D0a NbNi3, (001) surface plane, NSP calculation / PBE / work function: 4.79 eV
fcc Ag, (100) surface plane / r²SCAN / work function: 4.22 eV; vs observed: work function 4.64 eV (fcc, (100) face, photoelectric measurement)
SrAg2Ge2 (I4/mmm, tetragonal), (103) surface plane / PBE / work function: 3.78 eV
BaMo4P4 (Cmmm), (110) surface / PBE / work function: 4.01 eV